First-principles data

Crystal  Symmetry  Theory  Remark  Result  experimental value
CsCl-type ErAu  -  PBE0  -  unit cell dimension a 3.553 Å  a = 3.535 Å (diffraction)
spinel CdCr2Se4  Fd-3m  LDA  -  unit cell dimension a 10.553 Å  a = 10.721 Å (spinel)
CsIO3  R3m  BLYP  -  unit cell dimension a 6.865 Å; lattice constant c 8.820 Å  a = 6.605 Å
CsSnI₃  Pnma, No. 62  PBEsol  it relaxed far from the starting structure  unit cell dimension a 8.787 Å; length of lattice vector b 12.241 Å; lattice constant c 8.365 Å  a = 10.35, b = 4.763, c = 17.684 Å (300 K, X-ray diffraction, on the paper's own axes)
M'-type YTaO₄  -  r²SCAN+D4  -  unit cell dimension a 5.107 Å; length of lattice vector b 5.440 Å; lattice constant c 5.296 Å; interaxial angle β 96.43 degrees  a = 5.108 Å (powder XRD, on the paper's own axes)
Tl₆SI₄  P4/mnc, No. 128  HSE06  -  unit cell dimension a 9.479 Å; lattice constant c 9.950 Å  a = 9.176, c = 9.588 Å (293 K, diffraction)
La3Si2  P4/mbm  r²SCAN0  -  unit cell dimension a 7.975 Å; lattice constant c 4.482 Å  a = 7.87, c = 4.5 Å
A15 V₃Ge  Pm-3n, No. 223  r²SCAN+D4  -  unit cell dimension a 4.725 Å  a = 4.768 Å (diffraction)
GdPdBi  F-43m  r²SCAN+D3  -  unit cell dimension a 6.686 Å  a = 6.68 Å (single crystal, XRD on crystal facets)
Na₂Mg(CO₃)₂  R-3, No. 148  RPBE  -  unit cell dimension a 5.063 Å; lattice constant c 17.171 Å  a = 4.939, c = 16.382 Å (single crystal, synchrotron single-crystal XRD)
MoPt  Pmma, No. 51  PBE0  -  unit cell dimension a 4.445 Å; length of lattice vector b 2.713 Å; lattice constant c 4.943 Å  a = 4.475, b = 2.729, c = 4.914 Å (on the paper's own axes)
InSb₂Se₄Br  C2/m, No. 12  vdW-DF-cx  -  unit cell dimension a 20.733 Å; length of lattice vector b 4.008 Å; lattice constant c 11.869 Å; interaxial angle β 118.65 degrees  a = 20.772, b = 4.002, c = 11.939 Å (293 K, X-ray diffraction, on the paper's own axes)
PbVO2(SeO3)F  Pbca  PBEsol  -  unit cell dimension a 8.156 Å; length of lattice vector b 12.877 Å; lattice constant c 9.797 Å  a = 8.147, b = 13.026, c = 9.812 Å (293 K, diffraction, on the paper's own axes)
Ti₂GaN MAX phase  -  vdW-DF2  -  unit cell dimension a 3.083 Å; lattice constant c 13.500 Å  a = 3, c = 13.3 Å
K2Ca(CO3)2  R-3m  PBE+D3  -  unit cell dimension a 5.404 Å; lattice constant c 18.083 Å  a = 5.382, c = 18.156 Å (diffraction)
Sr₃Cu₂Sc₂O₅S₂  I4/mmm, No. 139  r²SCAN+rVV10  -  unit cell dimension a 4.058 Å; lattice constant c 25.732 Å  a = 4.076, c = 25.985 Å (diffraction)
green phase BaSm₂CuO₅  -  RPBE  -  unit cell dimension a 12.558 Å; length of lattice vector b 5.847 Å; lattice constant c 7.517 Å  a = 12.405, b = 5.744, c = 7.283 Å (diffraction, on the paper's own axes)
PtHg  P4/mmm, No. 123  vdW-DF-cx  -  unit cell dimension a 2.985 Å; lattice constant c 3.883 Å  a = 2.971, c = 3.825 Å (diffraction)
celestine (SrSO4)  Pnma  r²SCAN+D4  -  unit cell dimension a 8.331 Å; length of lattice vector b 5.327 Å; lattice constant c 6.858 Å  a = 8.377, b = 5.35, c = 6.873 Å (diffraction, on the paper's own axes)
CsCl-type HfCo  -  revPBE+D3  -  unit cell dimension a 3.129 Å  a = 3.164 Å (CsCl type)
monoclinic KClO3  P21/m  optB86b-vdW  -  unit cell dimension a 4.658 Å; length of lattice vector b 5.565 Å; lattice constant c 6.874 Å; interaxial angle β 108.18 degrees  a = 4.657, b = 5.591, c = 7.099 Å (single crystal, single-crystal X-ray diffraction, on the paper's own axes)
B2 ZrIr  -  r²SCANh  -  unit cell dimension a 3.292 Å  a = 3.318 Å (B2)
YNiAl₂  Cmcm, No. 63  vdW-DF2  -  unit cell dimension a 4.112 Å; length of lattice vector b 10.455 Å; lattice constant c 6.945 Å  -
FeSb2O4  P42/mbc  HSEsol  -  unit cell dimension a 8.567 Å; lattice constant c 5.848 Å  a = 8.59, c = 5.913 Å (schafarzikite, single crystal, X-ray diffraction)